SrBa2YTe4 (P2/m) | hybrid DFT (HSE06) | volume 37.4 Å³/atom
tetragonal Al5P2As3 (No. 119), at p = 4 GPa | WC | computed band gap 1.21 eV
tetragonal Zr8C4S (No. 115) | SevenNet-l3i5 (machine-learned potential) | energy of formation -0.79 eV/atom
CuGaSTe (R3m) | HSE12 | computed smallest direct gap 1.600 eV
AgCo4 (I4/m), +1.5% biaxial strain in the (001) plane | DFT (r2SCAN) | density of states within about 0.2 eV of the Fermi level 0.785 states/eV per atom | spin polarisation near the Fermi level -68.51 % | largest spin moment on one atom 1.897 μB
Cd3HgTe4 (Fmm2), +1.5% uniaxial strain along [110] | hybrid DFT (HSE06) | volume 35.5 Å³/atom
TaRhCo2 (P4/mmm) | DFT (LDA) (remark: doubtful: it includes the strain energy of another functional's geometry) | energy of formation -0.39 eV/atom
rhombohedral ZrTi3S8 (No. 166) | rev-vdW-DF2 | energy of formation -1.50 eV/atom
tetragonal Sc4Bi2SeS (No. 119) | DFT (r2SCAN) | density of states within about 0.2 eV of the Fermi level 0.517 states/eV per atom
C2H6Br5SeTa (Cmc21) | r2SCAN+D3(BJ) | hole mass (harmonic mean over directions) 2.361 m_e
hexagonal Hf3TaAl2C2 (No. 187) | v2-sregTM | density of states within about 0.4 eV of the Fermi level 0.311 states/eV per atom
tetragonal Ti4Ru2NiAl9 (No. 99) | PET-OMat-S (machine-learned potential) | shear modulus (Hill average) 58.51 GPa | Young's modulus (Hill average) 152.2 GPa | elastic constant C11 181.0 GPa | elastic constant C12 94.77 GPa | elastic constant C13 103.8 GPa | elastic constant C33 178.4 GPa
tetragonal Cr2Mn3Al (No. 123), -0.75% (100) biaxial strain | MACE-MPA-0 (machine-learned potential) | volume 11.6 Å³/atom
hexagonal VPt3 (No. 194) | hybrid DFT (HSE06) | density of states within about 0.2 eV of the Fermi level 0.604 states/eV per atom | spin polarisation near the Fermi level 69.91 % | largest spin moment on one atom 1.570 μB | Poisson's ratio (Hill average) 0.377 | longitudinal speed of sound in a polycrystal 4.010 km/s | transverse speed of sound in a polycrystal 1.781 km/s; vs experiment: VPt3 (phase not stated): ordered moment 1 μB (for V, 1.7 K, atomically ordered)
hexagonal TiFeIr6 (No. 187) | rev-vdW-DF2 (remark: not the ground state) | net moment 0.26 μB/atom
NiBi2O6 (Pnnm) | DFT (r2SCAN) | energy of formation -0.98 eV/atom
orthorhombic CaYPt2Ga (No. 44) | DFT (r2SCAN) | computed band gap 0.00 eV
NaBaVF6 (P312), +1% biaxial strain in the (0001) plane, other dimensions held | hybrid DFT (HSE06) | mean distance to the nearest neighbour 2.069 Å | shortest distance from F to its first shell of neighbours 1.955 Å | longest distance from F to its first shell of neighbours 1.955 Å
cubic NaAg2AlF6 (No. 225) | TASK | mean electron mass 0.57 m_e
trigonal sodium hexafluorochromate(III) (No. 163) | r2SCAN+rVV10 (remark: doubtful: it includes the strain energy of another functional's geometry) | energy of formation -3.10 eV/atom
cubic aluminum nitride (No. 216), strained +1.5% in shear between [110] and [001] | DD-RSH-CAM | computed smallest direct gap 6.240 eV; vs experiment: AlN (F-43m): smallest direct gap 5.93 eV (film, spectroscopic ellipsometry)
YbCu2 (Fd-3m), on the lattice of YbPt2 | DFT (PBEsol) (remark: 4f moments left out) | largest spin moment on one atom 0.000 μB
trigonal TiVNb2S8 (No. 164) | HSE06+D3(BJ) | computed band gap 0.00 eV
LiNb3O8 (P21/c) | optB88-vdW (remark: doubtful) | hole mass (harmonic mean over directions) 2.268 m_e
trigonal Hg2Be4S3Se3 (No. 156) | hybrid DFT (HSE06) | volume 19.2 Å³/atom
fcc ruthenium metal | GFN1-xTB (tight binding) | bulk modulus 216 GPa; vs experiment: Ru (P63/mmc): bulk modulus 320.8 GPa (298 K, isothermal)
Zr2Ir2Cu (C2/c) | PET-OMat-S (machine-learned potential) | energy of formation -0.62 eV/atom
B-tantalum(V) oxide (No. 15), +2.25% strain along [100], no Poisson relaxation | CAM-B3LYP | computed smallest direct gap 7.813 eV; vs experiment: unstrained Ta2O5 (Amm2): band gap 4.0 eV (powder, diffuse reflectance)
tetragonal Ti5Rh4Pt (No. 123), fixed Ti5Co4Pt cell | r2SCAN+rVV10 | density of states within about 0.2 eV of the Fermi level 1.160 states/eV per atom
1:2 ordered perovskite barium nickel niobate, -2.25% strain applied along the [11-20] axis | BEEF-vdW | largest spin moment on one atom 1.586 μB; vs experiment: unstrained Ba3NiNb2O9 (P-3m1): ordered moment 1.81 μB (for Ni, 2 K, neutron powder diffraction)
orthorhombic Zr2Ru3IrSi2Ge (No. 38) | WC (remark: doubtful: it includes the strain energy of another functional's geometry) | energy of formation -0.74 eV/atom
trigonal CaCu2S2 (No. 164) | DFT (PBEsol) | mean electron mass 0.18 m_e